DFT results

PBE run on ordered Mg0.5Zn0.5O (#160), +3% biaxial strain in (0001), no Poisson relaxation finished: static dielectric constant = 9
PET-OMat-S (machine-learned potential) run on vanadium dioxide (VO2) (#26), (001) biaxial strain, ε = +4.5% (remark: not the ground state) finished: volume = 12 Å³/atom [experimental value: unstrained VO2 (P21/c): volume = 9.84 Å³/atom (diffraction)]
GW (G₀W₀@PBE) run on wurtzite magnesium selenide finished: calculated band gap = 3.9 eV [experimental value: MgSe (zinc blende, F-43m): band gap = 4.05 eV (300 K)]
PBE run on In3PAs2 (#156) (remark: doubtful) finished: shear modulus (Hill average) = 24.54 GPa, Young's modulus (Hill average) = 63.55 GPa, elastic constant C11 = 87.70 GPa, elastic constant C12 = 38.74 GPa, elastic constant C13 = 28.03 GPa, elastic constant C33 = 99.92 GPa
PBEsol run on KLaTi2O6 (potassium lanthanum titanium oxide) (#38), -1% [100] uniaxial strain (remark: doubtful) finished: electron effective mass = 0.65 m_e
MACE-MPA-0 (machine-learned potential) run on Pb2SnS2Se (I4mm) (remark: without LO-TO splitting) finished: highest zone-center phonon = 192 cm-1
rev-vdW-DF2 run on GeMoS2Se2 (#8), in the SnMoS2Se2 lattice finished: calculated band gap = 0.0 eV
GW (G₀W₀@LDA) run on CdBe2N2 (P-3m1), on the lattice of MgBe2N2 finished: calculated band gap = 4.2 eV
PBE0@PBE run on GaAl2P3 (gallium aluminum phosphide) (#21) finished: calculated band gap = 2.9 eV
PBE run on LiNiAl2 intermetallic (#225) finished: density of states within about 0.2 eV of the Fermi level = 0.250 states/eV per atom, mean Fermi velocity = 9.324 10⁵ m/s
optB88-vdW run on strontium digallide (SrGa2) (#191) (remark: without LO-TO splitting) finished: highest zone-center phonon = 241 cm-1
PET-OMAD-S (machine-learned potential) run on ordered Ta0.25Nb0.75N (#187) finished: formation energy = -1.4 eV/atom
r2SCAN run on LaRuSi (lanthanum ruthenium silicide) (#129) finished: volume = 22 Å³/atom [experimental value: volume = 20.92 Å³/atom (diffraction)]
PBE run on NdNiAuSi3 (neodymium nickel gold silicide) (#187) finished: magnetic moment = 0.6 μB/atom
PET-OMAD-S (machine-learned potential) run on HfTiN (hafnium titanium nitride) (#31) finished: lowest optical phonon at the zone centre (negative if imaginary) = 111.4 cm⁻¹
PBE+D3(BJ) run on MoVS4 (molybdenum vanadium sulfide) (#187), (0001) biaxial strain, ε = -3.6% finished: calculated band gap = 0.0 eV
PBEsol run on ordered HfS1.5Se0.5, isolated sheet finished: formation energy = -1.5 eV/atom
LDA run on bilayer strontium ruthenate (Sr3Ru2O7) (#139), (100) biaxial strain, ε = -2.25% finished: density of states within about 0.4 eV of the Fermi level = 0.628 states/eV per atom, spin polarisation near the Fermi level = -4.78 %, largest spin moment on one atom = 0.723 μB
PBEsol run on ordered NiGe0.125Si0.875 (#6), +1.5% [100] uniaxial strain finished: density of states within about 0.4 eV of the Fermi level = 0.274 states/eV per atom, uniaxial stress, positive in tension = 2.503 GPa
PBEsol run on AgLaNCl (#160), (0001) biaxial strain, ε = +2% finished: energy relative to the unstrained cell = 6.348 meV/atom, mean in-plane stress, positive in tension = 2.636 GPa
AM05 run on Fe7Pt8Ni intermetallic (#65) finished: magnetic moment = 1.5 μB/atom
HSE06@PBE run on SrYGaO4 (strontium yttrium gallium oxide) (#107), under 8 GPa finished: calculated smallest direct gap = 6.007 eV
vdW-DF run on ZnB2I8 (#164) finished: calculated band gap = 0.4 eV
PBE run on InSbTe2 (#140), in the InGaTe2 lattice (remark: doubtful) finished: density of states within about 0.2 eV of the Fermi level = 0.465 states/eV per atom